{"formula": "SiO₂", "sg": "P6₂22, hexagonal", "case": "(0001) biaxial strain, ε = -2%", "xc": "HSE06@PBE", "theoretical smallest direct gap [eV]": 7.492, "expt.": "unstrained SiO2 (P42/mnm): optical gap = 8.75 eV (single crystal, 290 K, optical absorption threshold)"}
{"formula": "Ta₃Al₂C₃Si₂", "sg": "R3m, rhombohedral", "case": "(10-10) biaxial strain, ε = +1.5%", "xc": "PBEsol", "DOS near EF (about ±0.2 eV) [states/eV per atom]": 0.238, "strain energy [meV per atom]": 7.117, "avg. in-plane stress (+ = tension) [GPa]": 5.922}
{"formula": "LaCuOS", "sg": "P4/nmm, tetragonal", "case": "(110) biaxial strain, ε = +1.5%", "xc": "r²SCAN", "me* [mₑ]": 0.36}
{"formula": "CoPd₃Ni₂Si₃", "sg": "I-4m2, tetragonal", "xc": "AM05", "DOS near EF (about ±0.2 eV) [states/eV per atom]": 0.670}
{"formula": "Mn₂As", "sg": "P4/nmm, tetragonal", "case": "spin-paired calculation", "xc": "PBEsol", "theoretical band gap [eV]": 0.00}
{"formula": "VPtSi", "sg": "F-43m, cubic", "xc": "PBEsol", "total magnetic moment per atom [μB per atom]": 0.33}
{"formula": "NbP", "sg": "I4₁md, tetragonal", "case": "(100) biaxial strain, ε = +1.5%", "xc": "PBEsol", "volume per atom [A^3/atom]": 15.8}
{"formula": "Ti₂N₂O", "sg": "Cmc2₁, orthorhombic", "xc": "r²SCAN", "remark": "doubtful", "directional harmonic mean hole mass ⟨1/mh*⟩⁻¹ [mₑ]": 1.883}
{"formula": "cubic Li₂S", "xc": "PBEsol", "volume per atom [A^3/atom]": 15.1, "expt.": "volume = 15.62 Å³/atom (diffraction)"}
{"formula": "LaFeS₃", "sg": "R3m, rhombohedral", "xc": "MACE-MPA-0 (machine-learned potential)", "volume per atom [A^3/atom]": 20.5}
{"formula": "Ni2In-type MnCoGe", "case": "(0001) biaxial strain, ε = +1.6%", "xc": "PBE", "DOS near EF (about ±0.2 eV) [states/eV per atom]": 0.753, "spin polarisation in the vicinity of the Fermi level [%]": -6.37, "largest local magnetic moment (spin contribution) [μ_B]": 2.772, "strain energy [meV per atom]": 7.550, "avg. in-plane stress (+ = tension) [GPa]": 6.074, "expt.": "MnCoGe (hexagonal Ni2In-type, P63/mmc): ordered moment = 2.4 μB (for Mn, NMR)"}
{"formula": "1T-PtSe2", "sg": "P-3m1", "case": "on the lattice of PtS2", "xc": "rev-vdW-DF2", "lowest optical phonon frequency at Γ (imaginary shown as negative) [1/cm]": 166.1}
{"formula": "Cd₃Zn₂S₃Se₂", "sg": "Cm, monoclinic", "case": "uniaxial strain ε = +1.5% along [001]", "xc": "r²SCAN", "directional harmonic mean hole mass ⟨1/mh*⟩⁻¹ [mₑ]": 0.333, "strain energy [meV per atom]": 1.272, "uniaxial tensile stress (negative in compression) [GPa]": 1.260}
{"formula": "In₄AlPAs₄", "sg": "Cm, monoclinic", "case": "ε_biax = -3% in the (010) plane, all other strains zero", "xc": "rev-vdW-DF2", "theoretical band gap [eV]": 0.40}
{"formula": "Pb3SeO6", "sg": "Cmcm", "xc": "HSE06@PBE", "theoretical band gap [eV]": 3.24}
{"formula": "Zr2Fe2AsI", "sg": "R3m", "case": "+3.6% shear strain between [1-100] and [0001]", "xc": "GW (G₀W₀@PBE)", "theoretical smallest direct gap [eV]": 0.231}
{"formula": "WS₃", "sg": "P4/nmm, tetragonal", "xc": "PBE+D3(BJ)", "volume per atom [A^3/atom]": 28.3}
{"formula": "AlB2-type ZrB₂", "sg": "P6/mmm, hexagonal", "case": "uniaxial strain ε = +2.4% along [11-20]", "xc": "PET-OMat-S (machine-learned potential)", "lowest optical phonon frequency at Γ (imaginary shown as negative) [1/cm]": 433.8}
{"formula": "NaSbTe₂", "sg": "R-3m, rhombohedral", "case": "uniaxial strain ε = +3.6% along [0001]", "xc": "PBE+D3(BJ)", "me* [mₑ]": 0.13}
{"formula": "hexagonal BN", "case": "(0001) biaxial strain, ε = -1.5%", "xc": "GFN1-xTB (tight binding)", "strain energy [meV per atom]": 14.62, "avg. in-plane stress (+ = tension) [GPa]": -17.58}
{"formula": "rutile HfO₂", "xc": "PBE", "remark": "doubtful: it includes the strain energy of another functional's geometry", "energy relative to the fluorite phase [meV per atom]": -69.59}
{"formula": "Ge₂SbScTe₅", "sg": "P3m1, trigonal", "xc": "PBEsol", "me* [mₑ]": 0.34}
{"formula": "MgLiSn", "sg": "F-43m, cubic", "xc": "PBE+D3(BJ)", "remark": "doubtful; without LO-TO splitting", "maximum zone-center phonon frequency (no LO-TO splitting) [1/cm]": 343}
{"formula": "Mo", "sg": "Fm-3m, cubic", "xc": "r²SCAN", "volume per atom [A^3/atom]": 15.9, "expt.": "Mo (Im-3m): volume = 15.58 Å³/atom (diffraction)"}